| Crystal | Space group | System | Method | Remark | Result | lab value |
|---|---|---|---|---|---|---|
| Heusler MnCo2Si | Fm-3m, #225 | - | SCAN | - | net magnetic moment 1.25 μB per atom | saturation moment per atom 1.27 μB (ground state) |
| WC | P4/nmm, #129 | +0.75% biaxial strain in the (100) plane | PBEsol | - | volume 10.4 Å³ per atom | unstrained WC (P-6m2): volume 10.38 Å³/atom (300 K, diffraction) |
| Pt12AlSi3 | P4/mmm | - | r²SCAN | - | density of states within about 0.4 eV of the Fermi level 0.372 states/eV per atom | - |
| Mn3AuN | P-4m2, #115 | +3% biaxial strain in the (110) plane | SCAN | - | reflectance at 589 nm 48.06 %; refractive index at 589 nm 2.524; extinction coefficient at 589 nm 2.650; refractive index at 193 nm 1.637; extinction coefficient at 193 nm 1.905 | - |
| HCl | Pnma | at 1.5 GPa | r²SCAN+D3(BJ) | - | mean electron effective mass 0.78 electron masses | - |
| LaP | Fm-3m, #225 | on the lattice of AmP | r²SCAN | without LO-TO splitting | highest zone-center phonon frequency 204 cm⁻¹ | - |
| Na2CO3 | P63/mmc | - | evGW@r²SCAN | - | calculated smallest direct gap 7.252 eV | - |
| Hf6Ga2Si | P4/mmm, #123 | - | r²SCAN | - | reflectance at 589 nm 55.68 %; refractive index at 589 nm 3.861; extinction coefficient at 589 nm 3.349; refractive index at 193 nm 1.474; extinction coefficient at 193 nm 2.263 | - |